Calculations on monoclinic GeO$_5$SrTi (space group #14) ((001) biaxial strain, ε = +1.2%) with PBEsol yield a m$_e$* of 1.05 mₑ.
Calculations on NbHfO4 (space group C2/m) with SevenNet-0+D3(BJ) (machine-learned potential) yield an atomic volume of 14.1 A^3/atom.
Calculations on monoclinic AsB$_3$O$_6$ (space group #5) (uniaxial [001] strain of +1%) with LDA yield a directional harmonic mean hole mass ⟨1/m$_h$*⟩⁻¹ of 3.024 mₑ, an E(ε) − E(0) of 0.367 meV atom⁻¹ and a stress along the uniaxial loading direction (positive for tension) of 1.754 GPa.
Calculations on monoclinic CoGeNiS$_4$ (space group #8) (with the lattice vectors of CoNiSnS$_4$) with PBEsol yield a mean NN distance of 2.233 Å and an average nearest-neighbor distance at the 6-coordinate Ge site of 2.489 Å.
With PBEsol, we obtain for tetragonal Se$_8$Ti$_3$Zr (space group #115) ((100) biaxial strain, ε = -2%) a c lattice constant of 10.10 Å, a mass per unit volume of 5.544 g/cm³, a mean NN distance of 2.509 Å, a minimum first-shell distance around Ti of 2.493 Å, a d$_{max}$ from Ti to its first coordination shell of 2.568 Å and a strain perpendicular to the (100) plane of 0.451 %.
With MACE-MPA-0 (machine-learned potential), we obtain for LaSi2TaO8 (space group I-4) a lowest zone-centre optic mode frequency (negative when imaginary) of 108.7 cm^-1.
Calculations on trigonal B$_5$InN$_3$P$_3$ (space group #156) with PET-OMat-S (machine-learned potential) (remark: doubtful: it includes the strain energy of another functional's geometry) yield an E$_f$ of 0.39 eV per atom.
Calculations on trigonal Te (uniaxial [11$\bar{2}$0] strain of +1.6%) with AM05 yield an atomic volume of 32.6 A^3/atom. Experiment gives unstrained Te (P3221) a volume of 33.77 Å³/atom (diffraction).
With LDA, we obtain for tetragonal Co$_6$TaTi (space group #123) an average DOS within approximately ±0.2 eV of the Fermi level of 1.297 states/eV per atom and a maximum site-projected spin moment of 0.000 μB.
Calculations on cubic Laves phase Zn$_2$Zr with r²SCAN yield an average DOS within approximately ±0.2 eV of the Fermi level of 1.210 states/eV per atom.
With PBE, we obtain for CaC2-type BaO$_2$ ((110) biaxial strain, ε = -2%) an E(ε) − E(0) of 6.499 meV atom⁻¹ and a mean in-plane stress σ$_∥$ (positive = tensile) of -3.015 GPa.
Calculations on GdCuGa2 (space group Cmmm) with WC yield a net spin moment of 1.79 μB/atom.